How well do first-principles methods describe chlorspodiosite (Ca2(PO4)Cl)?

Volume: calculated: r2SCAN 14.52 Å³/atom | experiment: 14.60 Å³/atom (diffraction)